Simulation summary

Task: estimate the DFT-r2SCAN result for NdZnPO (R-3m) (remark: 4f moments left out).
Answer: net magnetic moment μ 0.00 μB per atom
In experiments on NdZnPO (R-3m), the saturation moment per atom is 0.42 μB (trigonal rhombohedral bilayer triangular lattice, single crystal, in a saturating field, magnetization).

Q: What does DFT-r2SCAN give for Ba5Mg18Ge13 (P-62m)?
A: The net magnetic moment μ is 0.00 μB per atom.

Q: What does DFT-r2SCAN give for Ti4ZnN2 (Cmcm)?
A: The incompressibility is 193 GPa.

Q: What does PET-MAD, on structures that it relaxed and DFT didn't give for the (100) facet of NiIn8Te6 (Fm-3m) (remark: on the NiIn4Te2 side of (100), C next to Ni, O to In and Ni)?
A: The CO2 dissociation barrier starting from the gas-phase molecule, with energies and relaxed structures from a machine-learned interatomic potential is 0.60 eV, the ΔE‡(CO2* dissociation, MLIP//MLIP) is 0.96 eV, the CO2 dissociation TS energy from a machine-learning potential on structures it optimized is 0.60 eV and the E_ads(dissociated CO2, adjacent fragments, MLIP//MLIP) is -0.90 eV.

Q: What does DFT-r2SCAN give for La15MoO16Se3S8Cl (Pm)?
A: The mean atomic volume is 20.6 Å3/atom.

Q: What does DFT-r2SCAN give for Rb6K2Na3InAl4F24 (R-3m)?
A: The mean atomic volume is 14.8 Å3/atom.

Task: estimate the DFT-HSE06 result for In4Ga2O9 (C2/c).
Answer: net magnetic moment μ 0.00 μB per atom

Task: estimate the DFT-r2SCAN result for TiGeO4 (Cmmm).
Answer: theoretical density 5.17 g/cm3, decomposition energy (negative if stable) 15 meV per atom and cohesion energy 5.88 eV atom⁻¹

Task: estimate the r2SCAN+rVV10 result for Rh3GaAs2 (Pnma).
Answer: theoretical density 9.64 g/cm3, decomposition energy (negative if stable) -3 meV per atom, cohesion energy 5.05 eV atom⁻¹ and electronic DOS g(EF) 0.25 per eV per atom

Q: What does DFT-r2SCAN give for the (111) facet of tetragonal Nb5Ge3?
A: The vacuum work function is 4.18 eV.

Task: estimate the the free ion's multiplets result for Tb3BiO6 (Ia-3).
Answer: μ_eff (free f ion, 300 K) 9.7 μ_B

Task: estimate the r2SCAN+rVV10 result for Ta13W6Tl (P4/nmm).
Answer: heat of formation -0.02 eV atom⁻¹

Q: What does DFT-r2SCAN give for Ba8Ac2In5SbO20 (Pmmm)?
A: The net magnetic moment μ is 0.00 μB per atom.

Task: estimate the DFT-r2SCAN result for BiZnNbO6 (P-421m).
Answer: net magnetic moment μ 0.00 μB per atom

Q: What does DFT-PBEsol give for aluminum diboride (P6/mmm)?
A: The net magnetic moment μ is 0.00 μB per atom.

Q: What does DFT-r2SCAN give for the (0001) facet of Ba3B2Te6 (R-3c)?
A: The ionization energy is 5.04 eV.